Simulation summary

crystal & space group & functional & remark & longitudinal sound speed cl [km s⁻¹] & speed of sound (shear) [km s⁻¹] & Debye temperature (ΘD) [K] & expt. \\
\hline
FeSi2 & No. 64 & r²SCAN+D4 & - & 8.87 & 5.43 & 777 & Debye temperature 630 K (0 K, calorimetric, heat capacity) \\
LaIn3 & No. 221 & PBE+D3 & - & 3.60 & 2.04 & 226 & Debye temperature 168.5 K (calorimetric, from lattice specific heat above 20 K) \\
CaBi2 & No. 63 & rev-vdW-DF2 & - & 2.85 & 1.54 & 162 & Debye temperature 157 K (orthorhombic ZrSi2 type, single crystal, calorimetric, low-temperature specific heat in 500 Oe) \\
filled skutterudite LaFe4Sb12 & - & r²SCAN+D3 & - & 4.68 & 2.90 & 337 & longitudinal speed of sound 4.6 km/s (skutterudite, 298 K, 99% dense), transverse speed of sound 2.71 km/s (skutterudite, 298 K, 99% dense), Debye temperature 331 K (filled skutterudite, 298 K, diffraction, framework atoms (Fe, Sb) only, Debye model applied to room-temperature Uiso, atomic displacement parameters) \\
1T-CrTe2 & No. 164 & MS2 & - & 2.91 & 1.54 & 170 & - \\
La3Te4 & No. 220 & DFT-PBEsol & - & 3.71 & 2.02 & 213 & Debye temperature 205 K (calorimetric, low-temperature heat capacity) \\
rock-salt RbCl & - & LAK & - & 3.42 & 1.82 & 173 & longitudinal speed of sound 3.094 km/s (rock salt, 300 K, Hill average from single-crystal stiffnesses, ultrasonic pulse), transverse speed of sound 1.662 km/s (rock salt, 300 K, Hill average from single-crystal stiffnesses, ultrasonic pulse), Debye temperature 166.9 K (rock salt, 300 K, from elastic constants, Hill average of single-crystal elastic constants, resonance) \\
1T-NiTe2 & - & revPBE+D3 & D3 may have made this false & 4.06 & 2.26 & 265 & - \\
L10 FePt & No. 123 & DFT (LDA) & - & 5.03 & 2.74 & 385 & FePt (L1_0, P4/mmm): Debye temperature 340 K (correlated Debye model) \\
cubic VO & - & revTPSS & - & 7.10 & 3.59 & 494 & Debye temperature 614 K \\
LiCa3OsO6 & No. 167 & r²SCAN+rVV10 & - & 6.22 & 3.51 & 508 & - \\
alpha-SnS & No. 62 & optB88-vdW & - & 3.37 & 1.97 & 217 & longitudinal speed of sound 3715 m/s, or 3.715 km/s (ultrasonic pulse echo), transverse speed of sound 1701 m/s (ultrasonic pulse echo), Debye temperature 198 K (from elastic constants, ultrasonic pulse echo) \\